Calculated properties

| Formula | Space group | Case | Method | Remark | Electron affinity χ [eV] | measured |
|---|---|---|---|---|---|---|
| monoclinic ZrO2 | P21/c | (010) surface, 10.4 Å film | DFT-PBE | - | 1.61 | ZrO2 (phase not stated): electron affinity = 2.5 eV |
| BaCd₂P₂ | P3̄m1 | (112̄0) surface plane, 4.5 Å thin film | DFT (r2SCAN) | - | 2.69 | - |
| ilmenite-type MgSnO3 | R-3 | (0001) surface, 4.7 Å film | DFT (LDA) | - | 2.56 | - |
| orthorhombic stannous selenide | Pnma | nanosheet, 3L | rev-vdW-DF2 | doubtful: the k-points may have missed a band edge, or a crossing of bands | 3.80 | SnSe (orthorhombic (GeS-type, Pnma)): electron affinity = 4.03 eV ((100) face, photoemission plus optical absorption) |
| B4 magnesium selenide | - | (101̄0) surface plane, 11.0 Å thin film | DFT (LDA) | - | 3.84 | - |
| zinc blende SiGe | - | (110) surface plane, H-capped slab of thickness 9.9 Å | DFT-PBE | - | 3.44 | - |
| wurtzite AlP | P63mc | (10-10) surface, 10.0 Å film | optB88-vdW | - | 4.05 | - |
| magnesium metasilicate | R3c | (112̄0) surface plane, 9.8 Å thin film | HSE06@PBE | - | 2.57 | - |